First-principles data

crystal  symmetry  expt.  method  average volume per atom [Å^3/atom]
Na2PdS2  Immm  -  HSEsol  19.3
GaGeLi  #186  volume = 17.07 Å³/atom (diffraction)  r2SCAN  17.1
Cl6In2Pt  #225  -  r²SCAN+rVV10  25.2
Ti3PtB4  Pmmm  -  PBE  10.4
KCuPtCl6  R3  -  r²SCAN+rVV10  23.2
B2OsSc2  #127  -  r2SCAN  12.8
Ba2GdBiO6  R-3  -  r2SCAN  16.2
Cl4CsLi2Tl  #97  -  r2SCAN  26.4
BaF2  #11  BaF2 (Fm-3m): volume = 19.86 Å³/atom (diffraction)  HSE06  19.3
Na2BiSb  P21/c  -  r²SCAN+rVV10  30.2
ZrNi4Te  F-43m  -  r2SCAN  13.9
CdP2Si  #26  -  r2SCAN  21.3